KScO₂ in P6₃/mmc, at 1.5 GPa
functional: GGA-PBEsol
calculated band gap: 1.22 eV

Ge₅Si₃ in P3m1
functional: GGA-PBEsol
calculated band gap: 0.28 eV

Nb₂Ti₂ZrN₅ in R3m
functional: GGA-PBE
calculated band gap: 0.00 eV

Sn₅Si₃ in Cm, strained +1.5% in shear between [010] and [001]
functional: TPSS
calculated band gap: 0.00 eV

β-Si3N4 in P63/m, started as P63/m
functional: r²SCAN
calculated band gap: 4.98 eV
experiment: Si3N4 (amorphous): band gap 5.0 eV (stoichiometric)

cubic barium zirconate, +1% uniaxial strain parallel to [111]
functional: LDA
calculated band gap: 3.04 eV
experiment: unstrained BaZrO3 (Pm-3m): band gap 5.1 eV (powder, UV-vis diffuse reflectance)

t-zirconia
functional: HSE
calculated band gap: 5.73 eV
experiment: band gap 5.8 eV (tetragonal)

2H-copper aluminum oxide, +2.4% biaxial strain parallel to (0001), zero out-of-plane strain
functional: PBE0
calculated band gap: 4.15 eV